Calculated properties

1. CdBe$_3$S$_2$Te$_2$ (R3m, rhombohedral): PBE ρ 4.449 g/cm³, ⟨d$_{NN}$⟩ 2.323 Å, cell length a 3.918 Å, lattice constant c 38.64 Å, ⟨d$_{NN}$⟩ (Cd site, 4-fold coordination) 2.516 Å
2. PbHfSr$_2$O$_6$ (I4/m, tetragonal): PBE ρ 7.495 g/cm³, ⟨d$_{NN}$⟩ 2.196 Å, cell length a 5.856 Å, lattice constant c 8.487 Å, ⟨d$_{NN}$⟩ (Pb site, 6-fold coordination) 2.184 Å
3. AlScO3 (Pnma): PBE ρ 3.682 g/cm³, ⟨d$_{NN}$⟩ 1.854 Å, cell length a 5.143 Å, b-axis lattice constant 8.205 Å, lattice constant c 5.128 Å, ⟨d$_{NN}$⟩ (Al site, 8-fold coordination) 2.388 Å; vs measured: density = 4.28 g/cm³ (perovskite), a = 5.232, b = 7.205, c = 4.937 Å (283 K, diffraction, on the paper's own axes)
4. MnCo$_2$Ge (Fm-3m, cubic): PBEsol ρ 8.953 g/cm³, ⟨d$_{NN}$⟩ 2.454 Å, cell length a 5.668 Å, ⟨d$_{NN}$⟩ (Mn site, 8-fold coordination) 2.454 Å; vs measured: a = 5.745 Å (Cu2MnAl type)